Computed values

VO(AsO4) (space group P21/c)
functional: r2SCAN shifted to the HSE06 gap
refractive index extrapolated to infinite wavelength: 2.04
ion-clamped dielectric constant: 4.15
refractive index at a wavelength of 589 nm: 2.11
birefringence in the long-wavelength limit: 0.031
589 nm birefringence: 0.066
Abbe's number: 20

YSc2P3 (space group Immm)
functional: DFT-r2SCAN
density of states at the Fermi energy: 0.095 per eV per atom

BaPbBr2F2 (space group P4mm)
functional: DFT-r2SCAN
average QTAIM charge of Ba: 1.64 e
average QTAIM charge of Pb: 1.47 e
average QTAIM charge of Br: -0.72 e
average QTAIM charge of F: -0.83 e

V-Co-Ni-Pt compound VCoNiPt (space group Pmmm)
functional: DFT-r2SCAN
bulk modulus: 208 GPa

Ti2FeAu (space group P4/mmm)
functional: DFT-r2SCAN
CIELAB lightness L*: 75
CIE 1976 a* coordinate: 1
yellowness (b*): 0.00
C* value in CIELAB color space: 1

zinc titanium oxide (ZnTiO3) (space group R-3c)
functional: r2SCAN shifted to the HSE06 gap
refractive index extrapolated to infinite wavelength: 2.32
ion-clamped dielectric constant: 5.36
refractive index at a wavelength of 589 nm: 2.41
birefringence in the long-wavelength limit: 0.017
589 nm birefringence: 0.013
Abbe's number: 18

Sr2YPdO6 (space group Fm-3m)
functional: DFT-r2SCAN
unscreened Drude plasma energy: 1.79 eV
lowest plasmon frequency: 0.84 eV
transparency bandwidth above the plasmon resonance: 0.45 eV
solar-weighted absorptance of an optically thick sample: 82 %
T_vis of a 10 nm film: 93 %
⟨ε2^inter⟩ (800–2500 nm): 0.74

CsRbGeBr4 (space group I4mm)
functional: r2SCAN+rVV10
first-neighbor distance r(Ge–Br): 2.72 Å
first-neighbor distance r(Rb–Br): 3.42 Å
first-neighbor distance r(Cs–Br): 3.51 Å

Tl2Pb3ThTe6 (space group C2/m)
functional: r2SCAN+rVV10
principal component of the electric field gradient at the thallium site: -1.18 ×10²¹ V/m²
(Vxx − Vyy)/Vzz at the Tl site: 0.07
principal component of the electric field gradient at the thorium site: 6.32 ×10²¹ V/m²
(Vxx − Vyy)/Vzz at the Th site: 0.67
magnitude of the Th quadrupole coupling constant: 475 MHz
highest Th NQR frequency: 133 MHz

ordered ZnGa1.5Al3.5 (space group P2/m)
functional: DFT-r2SCAN
average volume of zinc atoms by Bader partitioning: 17.1 Å³
average volume of gallium atoms by Bader partitioning: 20.0 Å³
average volume of aluminum atoms by Bader partitioning: 15.0 Å³

Ba2Ni(BO3)2 (space group C2/m)
functional: r2SCAN+U
E above hull: 5 meV per atom
crystallographic density Dx: 5.50 g/cm3

CCTO (CaCu3Ti4O12)
functional: DFT-r2SCAN
bulk modulus: 228 GPa
measured: bulk modulus = 212 GPa (powder, energy-dispersive X-ray diffraction to 46 GPa at room temperature)